Calculated properties

r2SCAN meta-GGA run on Ti2GeH (space group P63/mmc) finished: compression modulus = 136 GPa
r2SCAN meta-GGA run on MnAsO4 (manganese(III) arsenate) (space group #14) finished: compression modulus = 74 GPa
r2SCAN meta-GGA run on zinc-blende beryllium sulfide (space group #216) finished: compression modulus = 98 GPa [measured: bulk modulus = 105 GPa]
r²SCAN+U run on gamma-copper molybdate finished: compression modulus = 96 GPa [measured: CuMoO4 (γ, P-1): bulk modulus = 68 GPa (third-order Birch-Murnaghan fit, B' = 3.1, high-pressure powder XRD)]